## AsGaO<sub>4</sub> (Cmmm)
MACE-MPA-0 (machine-learned potential) results
atomic volume: 10.0 Å³ per atom
expt.: AsGaO4 (P3121): volume = 13.61 Å³/atom (173 K, diffraction)

## LaRhSi<sub>3</sub> (Fmm2)
MACE-MPA-0 (machine-learned potential) results
atomic volume: 18.3 Å³ per atom

## KAgZn3O4 (Cm)
MACE-MPA-0 (machine-learned potential) results
atomic volume: 14.3 Å³ per atom

## AsCsKMg<sub>2</sub>Sb (Imm2)
mBEEF results
atomic volume: 32.9 Å³ per atom

## BaBiBrO<sub>2</sub> (I4mm)
r2SCAN results
atomic volume: 22.9 Å³ per atom

## NbPd (Pmma)
LDA results
atomic volume: 15.6 Å³ per atom

## In2Ga2AsP3 (R3m), at 0.5 GPa
PBEsol results
atomic volume: 23.4 Å³ per atom

## Y3LuB4 (Cm), +0.8% biaxial strain in the (001) plane
MACE-MPA-0 (machine-learned potential) results
atomic volume: 18.4 Å³ per atom

## RuAuBi2O6 (R3)
HSEsol results
remark: doubtful
atomic volume: 13.8 Å³ per atom

## BN<sub>4</sub>PSi (R3), ε<sub>biax</sub> = +1.5% in the (10-10) plane
PBEsol results
atomic volume: 12.1 Å³ per atom

## CsH<sub>2</sub>I<sub>4</sub>K (I422), 2 GPa
HSE06 results
atomic volume: 34.3 Å³ per atom

## Cd<sub>3</sub>SeTe<sub>5</sub>Zn<sub>3</sub> (P3m1), uniaxial [0001] strain of +1%
r2SCAN results
atomic volume: 31.0 Å³ per atom

## FeIr<sub>2</sub>Rh (I-4m2), 4 GPa
SevenNet-l3i5 (machine-learned potential) results
atomic volume: 13.5 Å³ per atom

## C<sub>2</sub>SiZr (R3m)
PBEsol results
atomic volume: 13.2 Å³ per atom

## RhTi<sub>2</sub> (I4/mmm), ε<sub>biax</sub> = -3.6% in the (001) plane
PET-OMAD-S (machine-learned potential) results
atomic volume: 14.5 Å³ per atom

## Pt<sub>2</sub>SiZn<sub>2</sub> (P-3m1)
BLYP results
remark: doubtful: it relaxed to a cell whose proportions differ from the given one's by over 8%
atomic volume: 17.2 Å³ per atom

## Nb3W5 (Im-3m)
LDA results
atomic volume: 15.9 Å³ per atom

## α-PbO2-type CaCl<sub>2</sub>
LDA results
atomic volume: 25.5 Å³ per atom
expt.: CaCl2 (Pnnm): volume = 28.09 Å³/atom (diffraction)

## CrRbS<sub>2</sub> (R3m), ε<sub>biax</sub> = +2% in the (10-10) plane
SevenNet-l3i5 (machine-learned potential) results
atomic volume: 22.5 Å³ per atom

## B33 PdZr
PET-OMAD-S (machine-learned potential) results
atomic volume: 18.5 Å³ per atom

## C<sub>3</sub>Sc<sub>2</sub>Y<sub>4</sub> (C2/m)
r2SCAN results
atomic volume: 21.4 Å³ per atom

## Cd4Se3Te (R3m)
optB88-vdW results
atomic volume: 31.0 Å³ per atom

## AtO<sub>2</sub>Sb (Cmcm), ε<sub>biax</sub> = -2% in the (001) plane
rVV10 results
atomic volume: 21.1 Å³ per atom

## Ta2Sn2S7Se (P3m1), -1.5% uniaxial strain along [11-20]
r2SCAN+D3(BJ) results
atomic volume: 21.3 Å³ per atom

## Al<sub>2</sub>Bi<sub>3</sub>In<sub>2</sub>P (P3m1)
BLYP results
atomic volume: 35.7 Å³ per atom

## Ga<sub>2</sub>LuPt<sub>2</sub>Sr (P-3m1)
r2SCAN+SOC results
atomic volume: 21.3 Å³ per atom

## ordered NiSn<sub>1.25</sub>Ge<sub>0.75</sub> (P-43m)
r2SCAN results
atomic volume: 18.3 Å³ per atom

## MgN<sub>2</sub>Sn (I-42d)
r2SCAN results
atomic volume: 13.9 Å³ per atom

## Al<sub>3</sub>Pt (P6<sub>3</sub>/mmc)
PBEsol results
atomic volume: 15.8 Å³ per atom

## Ti2VIr2CuGa2 (P-4m2)
HISS results
atomic volume: 14.0 Å³ per atom

## Au<sub>2</sub>CuSi (P4/mmm)
r2SCAN results
atomic volume: 15.4 Å³ per atom

## Fe<sub>3</sub>MoSi<sub>2</sub> (P4/mmm)
HSE06 results
atomic volume: 10.8 Å³ per atom